DFT results

1. B3 AlSb: r²SCAN ν_VRH 0.257, empirical Vickers hardness estimate 4.882 GPa, polycrystalline P-wave velocity 4.863 km/s, S-wave velocity of the polycrystalline material 2.782 km/s, Debye temperature from elastic wave velocities 297.6 K [experiment: Poisson's ratio = 0.26 (polycrystal, 298 K), Knoop hardness = 4 GPa, longitudinal speed of sound = 4.85 km/s (298 K), transverse speed of sound = 2.84 km/s, Debye temperature = 292 K]
2. Al₂YLuO₆ [P4/mmm]: PBE length of lattice vector a 3.703 Å, lattice constant c 7.405 Å, calculated density 6.769 g/cm^3, ⟨d_NN⟩ 2.002 Å
3. Mn2PtNi [Pmmm], +1.5% biaxial strain in the (001) plane, other dimensions held: r²SCAN (remark: doubtful) DOS within ~0.2 eV of E_F 1.302 states/eV per atom, mean carrier speed at the Fermi energy 2.149 10⁵ m/s
4. Ge₃Si₅ [Amm2], ε_[010] = -0.8%, uniaxial: LDA E_strained − E_unstrained 0.671 meV/atom, longitudinal stress in uniaxial tension (+) or compression (−) -1.258 GPa
5. AlGaInN₃ [Cc]: HSE06@PBE theoretical band-gap energy 2.87 eV
6. ZrCl₄ [P2/c]: PBE+D3(BJ) (remark: doubtful) average electron effective mass 3.06 m₀
7. CdRbSb [P4/nmm], -1.2% biaxial strain parallel to (001): r²SCAN mean atomic volume 34.1 Å^3/atom
8. YAlO3 [R-3c]: PBEsol (remark: doubtful: the cell is unstable against strain in DFT) incompressibility 201 GPa [experiment: YAlO3 (Pnma): bulk modulus = 192 GPa (isothermal equation of state from diffraction to 8.8 GPa)]
9. SnZnO₃ [R32], external pressure of 15 GPa: PBE+D3(BJ) mean atomic volume 10.9 Å^3/atom
10. BiRuO3 [R3c]: PBEsol DOS within ~0.2 eV of E_F 0.622 states/eV per atom
11. face-centered cubic Hf: AM05 mean atomic volume 21.6 Å^3/atom [experiment: Hf (P63/mmc): volume = 22.38 Å³/atom (diffraction)]
12. In₂S₃ [R3̄c], -1% biaxial strain parallel to (101̄0): PBE theoretical band-gap energy 0.29 eV [experiment: unstrained In2S3 (β, I41/amd): band gap = 2.0 eV (direct)]
13. TeI₂ [P4₂/mnm]: rev-vdW-DF2 mean atomic volume 47.2 Å^3/atom
14. AuAg₃I₄ [P3m1], -1% biaxial strain parallel to (0001): GFN1-xTB (tight binding) (remark: doubtful: it relaxed to a cell whose proportions differ from the given one's by over 8%) theoretical band-gap energy 2.02 eV
15. L10-ordered FePt, -4.5% biaxial strain parallel to (110): PBE (remark: not the ground state) DOS within ~0.4 eV of E_F 0.976 states/eV per atom, max. atomic spin moment m_s 2.921 μB [experiment: FePt (P4/mmm): ordered moment = 2.8 μB (for Fe, by neutron diffraction, on a bulk sample)]
16. In₂Sn₃O₆ [I4/mmm], keeping the Pb₃In₂O₆ lattice: r²SCAN ⟨d_NN⟩ 2.156 Å, mean distance between the Sn site and its first-shell neighbors 2.534 Å
17. PbGeCSi [P3m1], at 3 GPa: rev-vdW-DF2 theoretical band-gap energy 0.00 eV
18. SnS₂, two-dimensional (2D) nanosheet, isotropic in-plane strain of +3%: PW91 theoretical E_g^dir 1.687 eV
19. ScSbSTe2 [R3m]: PBE+D3(BJ) lowest Γ-point phonon frequency excluding acoustic modes (imaginary reported as negative) 57.42 cm^-1
20. VCoF₅ [C2/c]: PBE+U max. atomic spin moment m_s 2.810 μB
21. Pd₄PtRuSi₆ [I4̄2m]: PBEsol ΔE_f -0.22 eV per atom
22. Sc2InN3 [I4/mmm], -1% biaxial strain in the (001) plane: PBE (remark: without LO-TO splitting) highest optical phonon frequency at Γ 553 cm^-1
23. Cu₂Ag₂Co [R3m], +1.5% biaxial strain parallel to (0001): EAM (force field) E_strained − E_unstrained 3.954 meV/atom, average of the two in-plane principal stresses (tension taken as positive) 2.881 GPa
24. Mg2ZnHgSTe3 [Pmm2]: r²SCAN hole conductivity effective mass (directional harmonic mean) 0.540 m₀
25. InGaAlP3 [P3m1], on the lattice of InGaAlAs3: HSE06 theoretical band-gap energy 1.27 eV
26. C [R3̄]: Tersoff (force field) (remark: doubtful) mean atomic volume 5.5 Å^3/atom [experiment: C (Fd-3m): volume = 5.67 Å³/atom (323 K, diffraction)]
27. Fe₆TaSi₆ [P6/mmm]: PET-OMat-S (machine-learned potential) (remark: not the ground state) mean atomic volume 12.0 Å^3/atom
28. SnTiPb₂O₆ [P4/mmm]: LDA (remark: without LO-TO splitting) highest optical phonon frequency at Γ 798 cm^-1
29. TiHfMg₄O₈ [P222₁]: MS2 (remark: doubtful) average electron effective mass 5.15 m₀
30. NbLiO₃ [Pm3̄m]: PBEsol theoretical E_g^dir 2.459 eV [experiment: NbLiO3 (R3c): smallest direct gap = 3.9 eV (single crystal, 298 K, direct transition)]
31. Al4N3F3 [C2], -1% biaxial strain in the (001) plane: HSE06@PBE theoretical E_g^dir 4.567 eV
32. Ga₄CoTh [Cmcm], ε_[001] = -4.5%, uniaxial: PET-OMat-S (machine-learned potential) E_strained − E_unstrained 12.71 meV/atom, longitudinal stress in uniaxial tension (+) or compression (−) -4.966 GPa